Calculated properties

crystal; space group; case; functional; remark; atomic volume [Å³ per atom]; expt.
magnesium copper oxide Mg2CuO3; Immm, No. 71; -; PBE; -; 10.6; -
cubic double perovskite Sr2AlTaO6; -; -; PBEsol; -; 11.8; -
SrTiO3; R3m; -; PBEsol; -; 11.8; SrTiO3 (Pm-3m): volume = 11.91 Å³/atom (diffraction)
zirconium hafnium oxide Zr3HfO8; Pmm2, No. 25; -; LDA; -; 10.7; -
B20 CoGe; -; at 6 gigapascals; PET-MAD-S 1.6 (machine-learned potential); -; 11.5; -
KMo2AgC2; P-6m2; -1.5% uniaxial strain along [0001]; RPBE; -; 16.1; -
LaTiNO2; I2_12_12_1, No. 24; -; MACE-MPA-0 (machine-learned potential); -; 12.5; -
Mn-Co compound MnCo3; R-3m, No. 166; -; PBEsol; -; 11.0; -
MgAg2; C2/m; -; EAM (force field); doubtful: it relaxed to a cell whose proportions differ from the given one's by over 8%; 18.6; -
rock-salt YSe; Fm-3m; at 2 GPa; PET-OMAD-S (machine-learned potential); -; 22.4; YSe (Fm-3m) at ambient pressure: volume = 23.19 Å³/atom (diffraction)
sodium titanium oxide NaTi2O3; P-3m1, No. 164; -; MACE-MPA-0 (machine-learned potential); -; 10.5; -
Bi; Fmmm, No. 69; -; PBE+D3(BJ); -; 32.7; Bi (R-3m): volume = 35.38 Å³/atom (diffraction)
zirconium molybdenum nitride ZrMoN2; P-6m2, No. 187; biaxial ε∥ = -1%, (0001) plane; PBEsol; -; 10.6; -
InGa2B2P5; I-4m2, No. 119; -; PBEsol; -; 17.2; -
sodium tin nickel fluoride NaSnNiF6; P321, No. 150; -; PBE+U; -; 13.6; -
W-Fe-Ni compound W6FeNi; Pm-3, No. 200; -; PBE; -; 14.9; -
BiTe; R-3m; -; r²SCAN+D4; -; 32.7; BiTe (P-3m1): volume = 33.94 Å³/atom (diffraction)
Cd2SSe; P-4m2, No. 115; biaxial ε∥ = +1.5%, (110) plane; PBE; -; 28.1; -
NaCl-type SrS; -; -; PET-MAD-S 1.6 (machine-learned potential); -; 27.7; volume = 27.14 Å³/atom (diffraction)
Ta-Mo-Cu-Al compound TaMo2Cu2Al6; Cm, No. 8; -; revTPSS; -; 14.6; -
calcium aluminum gallium selenide CaAlGaSe4; I-4, No. 82; -; r²SCAN; -; 26.9; -
Mn-Ni-In-Ga compound Mn2Ni4InGa; R-3m, No. 166; uniaxially strained by -2.4% along [1-100]; PET-OMat-S (machine-learned potential); -; 12.9; -
L10 PtPd; -; -; r²SCAN; -; 15.1; -
tantalum phosphide TaP; P-6m2, No. 187; -; PBEsol; -; 15.5; -